LAK gives TiW (space group Amm2) a density of states within about 0.2 eV of the Fermi level of 0.934 states/eV per atom.

Experiment gives BaWO4 (I41/a) at ambient pressure a refractive index of 1.84. PBEsol predicts that scheelite-type barium tungstate (space group I4_1/a) (at 1.5 GPa) has a lowest optical phonon at the zone centre (negative if imaginary) of 57.53 cm⁻¹, a mean electronic relative permittivity of 3.613, a long-wavelength refractive index (mean over directions) of 1.901 and a birefringence (extraordinary less ordinary index) of 0.004.

HSE06 predicts that TiRuFeGe (space group F-43m) (+3% uniaxial strain along [001], other dimensions held) has a lowest optical phonon at the zone centre (negative if imaginary) of 208.1 cm⁻¹.

PET-OMAD-S (machine-learned potential) gives Cd2Zn3S2Se3 (space group R3m) (-2% biaxial strain in the (11-20) plane) an energy relative to the unstrained cell of 6.044 meV/atom and a mean in-plane stress, positive in tension of -2.090 GPa.

vdW-DF2 gives Mg2SSe (space group P-4m2) a volume of 26.2 Å³ per atom.

SevenNet-0 (machine-learned potential) predicts that Ga4PBiSb2 (space group Pmm2) has a bulk modulus of 42 GPa.

HSEsol predicts that Zr3N2 (space group R-3m) has a calculated band gap of 0.00 eV.

r2SCAN predicts that Rb2PdS2 (space group Immm) has a lattice constant a of 3.652 Å, a lattice constant b of 7.366 Å, a lattice constant c of 9.846 Å, a density of 4.281 g/cm³, a mean distance to the nearest neighbour of 2.786 Å and a shortest distance from S to its first shell of neighbours of 2.390 Å.

LDA gives Sr3PbS (space group Pm-3m) a highest zone-centre vibration of the computed cell of 306.9 cm⁻¹.

optPBE-vdW predicts that Si2Sb2Te3Se3 (space group P1) has a volume of 31.1 Å³ per atom.

vdW-DF2 gives BaAu2Ga2 (space group I4/mmm) a formation energy of -0.64 eV per atom.

LDA gives InAl5AsSb5 (space group P3m1) a calculated band gap of 0.56 eV.

PET-OMAD-S (machine-learned potential) predicts that Li4BaSr3P4 (space group C2/m) has a transverse speed of sound in a polycrystal of 3.074 km/s and an elastic Debye temperature of 358.7 K.

r2SCAN predicts that Be2ZnHgS4 (space group P-42m) (+0.5% biaxial strain in the (001) plane) has a static dielectric constant of 10.2.

LDA predicts that Ga2SbSe4 (space group I4/m) (remark: doubtful: it includes the strain energy of another functional's geometry) has a formation energy of -0.32 eV per atom.

PET-OMAD-S (machine-learned potential) gives HfNiP (space group P-6m2) (+2.4% biaxial strain in the (0001) plane) an energy relative to the unstrained cell of 17.68 meV/atom and a mean in-plane stress, positive in tension of 8.151 GPa.